Computed values

According to PBEsol+SOC, La2AlNiO6 in C2/m, no. 12 has a largest spin moment on one atom of 0.743 μB and a largest orbital moment on one atom, in size of 0.087 μB. According to PET-OMat-S (machine-learned potential), YInGa2N4 in P3m1, no. 156 (remark: without LO-TO splitting) has a top optical phonon of 629 cm-1. According to r²SCAN+rVV10, SnGe4 in Imma, no. 74 (+2.4% (100) biaxial strain) has a density of states within about 0.2 eV of the Fermi level of 0.057 states/eV per atom, an energy relative to the unstrained cell of 11.87 meV/atom and a mean in-plane stress, positive in tension of 3.080 GPa. According to DFT-HSE06, CdRh2In in Fm-3m, no. 225 has a volume of 16.2 Å³/atom. According to HISS, BeZn3S4 in P-43m, no. 215 has a calculated smallest direct gap of 4.593 eV. At the RS-DDH level, BeAg2SnSe4 in I-4, no. 82 shows a calculated smallest direct gap of 1.315 eV. At the DFT (LDA) level, D022 MoNi3 in I4/mmm, no. 139 (remark: doubtful: it includes the strain energy of another functional's geometry) shows an energy of formation of -0.11 eV/atom. According to PET-OMAD-S (machine-learned potential), hR24-WB3 has an elastic constant C44 of 223.2 GPa, a Poisson's ratio (Hill average) of 0.201, a longitudinal speed of sound in a polycrystal of 7.366 km/s, a transverse speed of sound in a polycrystal of 4.505 km/s and an elastic Debye temperature of 709.0 K. According to DFT (LDA), VRhSb in F-43m, no. 216 has a net moment of 0.33 μB/atom. At the r²SCAN0 level, 1T-HfSe2 in P-3m1, no. 164 (-2.4% (0001) biaxial strain) shows a calculated smallest direct gap of 3.024 eV. As measured, unstrained HfSe2 (1T, P-3m1) has a smallest direct gap of 2.02 eV (reflectivity). According to DFT (LDA), CaSiN2 in I-42d, no. 122 has a volume of 11.6 Å³/atom. In the lab, CaSiN2 (Pbca) shows a volume of 12.11 Å³/atom (150 K, diffraction). At the BLYP level, LiBaAs in P63/mmc shows a hole mass (harmonic mean over directions) of 0.285 m_e.